## MgCu2-type ZrZn2
revPBE results
magnetization M: 0.31 μB per atom
measured: saturation moment per atom = 0.0567 μB (cubic Laves C15, extrapolated to zero temperature and zero field)

## orthorhombic CrB (chromium monoboride) in Cmcm, no. 63
PET-OMATPES (a learned potential that was trained on r2SCAN), at its own relaxed structure and not DFT's results
atomic volume: 8.2 A^3/atom
measured: volume = 8.50 Å³/atom (diffraction)